Mn₃ZnF₈ [#10]; DFT-LDA; net spin moment 1.25 μ_B/atom
delta-Pd₂Al₃; r²SCAN; a-axis lattice constant 4.210 angstrom; cell parameter along the c axis 5.176 angstrom [expt.: a = 4.227, c = 5.167 Å]